r²SCAN run on rubidium lithium zirconium fluoride RbLiZrF6 (space group P4/nmm) finished: volume per atom = 15.9 Å^3/atom
r²SCAN run on Ti8Co16Ga7C2 (space group I4/mmm) finished: volume per atom = 11.8 Å^3/atom
r2SCAN+rVV10 run on Al2Si2O5(OH)4·H2O (space group P1) finished: volume per atom = 9.7 Å^3/atom
r²SCAN run on FrIF (space group I4/mmm) finished: volume per atom = 36.3 Å^3/atom
r²SCAN run on Ti3P (space group Pm-3n) finished: volume per atom = 14.7 Å^3/atom
r²SCAN run on intermetallic Pd2CuGa (space group I4/mmm) finished: volume per atom = 13.7 Å^3/atom
HSE run on LiPdF3 (space group R3c) finished: volume per atom = 12.2 Å^3/atom
r²SCAN run on Hf3GeN (space group Cmcm) finished: volume per atom = 16.1 Å^3/atom
r²SCAN run on Mg5Ni2O8 (space group Immm) finished: volume per atom = 9.6 Å^3/atom
r2SCAN+rVV10 run on vanadium technetium oxide VTc2O8 (space group C2/m) finished: volume per atom = 14.5 Å^3/atom
r²SCAN run on sodium molybdenum oxide NaMoO2 (space group R-3m) finished: volume per atom = 10.5 Å^3/atom
r2SCAN+U run on copper manganese oxide Cu2Mn3O8 (space group C2/m) finished: volume per atom = 10.1 Å^3/atom [lab value: volume = 10.04 Å³/atom (diffraction)]
r²SCAN run on intermetallic KPt2Al2 (space group I4/mmm) finished: volume per atom = 19.8 Å^3/atom
r²SCAN run on RbVO3 (rubidium metavanadate) (space group P2_1/m), NSP calculation finished: volume per atom = 18.7 Å^3/atom [lab value: RbVO3 (Pbcm): volume = 17.18 Å³/atom (diffraction)]
GGA-PBE run on antiperovskite Fe3GaN finished: volume per atom = 10.9 Å^3/atom
r²SCAN run on B1 barium telluride finished: volume per atom = 44.0 Å^3/atom [lab value: volume = 42.62 Å³/atom (diffraction)]